First-principles data

crystal, space group, case, method, remark, result, expt.
tetragonal Sr2ErPt4Si3, "P-4m2, No. 115", biaxially strained by -2% in the (001) plane, GGA-PBEsol, -, (001) out-of-plane strain 2.467 %, -
NbW2Mo4, C2/m, at 4 GPa, r²SCAN, -, average DOS within approximately ±0.2 eV of the Fermi level 0.450 states/eV per atom, -
rhombohedral MnAlO3, "R-3, No. 148", -, r2SCAN-L, not the ground state, total magnetic moment per atom 0.80 μB/atom, -
Cs2Au2HfSe4, C222, -, GGA-PBEsol, -, reciprocal of the direction-averaged inverse hole effective mass 0.693 m_0; Hill-averaged shear modulus G_H 16.14 GPa; Hill-averaged Young's modulus 40.77 GPa; isotropic Poisson ratio (VRH) 0.263; longitudinal wave speed c_L in a polycrystal 2.644 km/s, -
Sn3GeSi10, R3m, -, MS2, -, conduction-band effective mass 0.31 m_0, -
orthorhombic Ta3Ti2W3, "Immm, No. 71", +1.6% strain applied along the [001] axis, r2SCAN+SOC, -, calculated bandgap 0.00 eV, -
monoclinic LaZnSi2, "P21/m, No. 11", +1.5% strain applied along the [100] axis, HSE, -, calculated bandgap 0.00 eV, -
hexagonal TiZnGa, "P63/mmc, No. 194", -, LDA, -, lowest Γ-point phonon frequency excluding acoustic modes (imaginary reported as negative) 23.07 1/cm, -
Y4AlSiNO8, P21/c, -, r2SCANh, -, calculated bandgap 5.13 eV, "band gap 4.56 eV (powder, 295 K, diffuse reflectance)"
triclinic ScAu3O6, "P-1, No. 2", -, SCAN+rVV10, -, reciprocal of the direction-averaged inverse hole effective mass 2.187 m_0, -
tetragonal TiW4, "I4/m, No. 87", -, HSE, -, average DOS within approximately ±0.2 eV of the Fermi level 0.486 states/eV per atom, -
monoclinic LaYMn2CSi2, "Cm, No. 8", -, RPA@r2SCAN, -, ΔH_f -0.57 eV per atom, -
NbCo4Ti5, P4/mmm, -, r²SCAN, -, average DOS within approximately ±0.2 eV of the Fermi level 0.678 states/eV per atom; spin polarization around the Fermi energy 33.50 %; largest single-site spin moment (m_max) 1.371 μ_B, -
hexagonal Al4SiC4, -, +2% strain applied along the [0001] axis, r2SCANh, -, calculated bandgap 1.97 eV, "unstrained Al4SiC4 (hexagonal, P63mc): band gap 2.4 eV (single crystal, UV-Vis-NIR transmittance)"
monoclinic Co3Sn4, "C2/m, No. 12", ferromagnetically ordered, GGA-PBEsol, -, ΔH_f -0.12 eV per atom, -
TaMo2BC, Pmc21, -, GGA-PBEsol, -, "average DOS within approximately ±0.2 eV of the Fermi level 0.519 states/eV per atom; Hill-averaged shear modulus G_H 122.3 GPa; Hill-averaged Young's modulus 323.2 GPa; isotropic Poisson ratio (VRH) 0.321; longitudinal wave speed c_L in a polycrystal 6.359 km/s; speed of sound (shear waves, polycrystal) 3.263 km/s", -
trigonal NaGeBiTe3, "P3m1, No. 156", +2% strain applied along the [0001] axis, HSE, -, conduction-band effective mass 0.18 m_0, -
Zr3NbTi2Ge4, Amm2, -0.8% biaxial strain in the (100) plane, PET-MAD-S 1.6 (machine-learned potential), -, strain energy E_s 1.804 meV atom⁻¹; mean in-plane normal stress in the tension-positive convention -2.046 GPa, -
La2TiGeO7, Cmc21, -, r²SCAN, -, ΔH_f -3.24 eV per atom, -
monoclinic K2V2Al2O7, "Cm, No. 8", -, PBE+U, -, total magnetic moment per atom 0.31 μB/atom, -
tetragonal MgBeSnPbP4, "I-4, No. 82", -, SCAN, -, calculated bandgap 0.83 eV, -
orthorhombic Rb2CaMgSb2, "Ima2, No. 46", -, N12, doubtful, reciprocal of the direction-averaged inverse hole effective mass 1.392 m_0, -
SrY2Se4, P2/m, -, GLLB-SC, -, reciprocal of the direction-averaged inverse hole effective mass 0.610 m_0, -
trigonal Ge3Si2C, "P3m1, No. 156", at 6 GPa, r²SCAN, -, a-axis lattice constant 3.616 angstrom; cell parameter along the c axis 18.22 angstrom; density 4.604 g/cm³; mean NN distance 2.154 angstrom; shortest center-to-vertex distance in the Si coordination polyhedron 1.898 angstrom; longest Si–X distance (X = first-shell neighbor) 2.369 angstrom, -